First-principles data

At the GGA-PBEsol level, tetragonal sodium telluride [P4/nmm, No. 129] shows a volume of 29 Å³ per atom. As measured, Na2Te (Fm-3m) has a volume of 32.42 Å³/atom (diffraction).

At the GGA-PBEsol level, TiMoGe2Si2 [Amm2] (+2% uniaxial strain along [001]) shows a N(E) within ~0.2 eV of E_F of 0.428 states/eV per atom, a total energy per atom referenced to zero strain of 5.327 meV/atom and a σ (uniaxial, tension positive) of 5.849 GPa.

At the r2SCAN meta-GGA level, monoclinic CaNi₃ZnAl [P2/m, No. 10] (remark: without LO-TO splitting) shows a highest Γ-point phonon frequency of 363 cm-1.

At the DFT-LDA level, half-Heusler HfIrSb [F-43m] shows an effective mass of electrons of 0.24 m0.

At the rMS-RPBEl level, tetragonal SrLaGe₄ [I4̄m2, No. 119] shows a volume of 25 Å³ per atom.

At the DFT-LDA level, orthorhombic PtSiS [Pca2₁, No. 29] shows a theoretical min. direct gap of 1.593 eV.

According to r2SCAN meta-GGA, hexagonal Mg₂CoSn [P6₃/mmc, No. 194] (+2% uniaxial deformation along [112̄0]) has a N(E) within ~0.2 eV of E_F of 0.576 states/eV per atom, a total energy per atom referenced to zero strain of 3.075 meV/atom and a σ (uniaxial, tension positive) of 2.511 GPa.

According to GGA-PBEsol, tetragonal La₂PdZnAs₂O₂ [P4̄m2, No. 115] (+0.8% uniaxial deformation along [100]) has a volume of 18 Å³ per atom.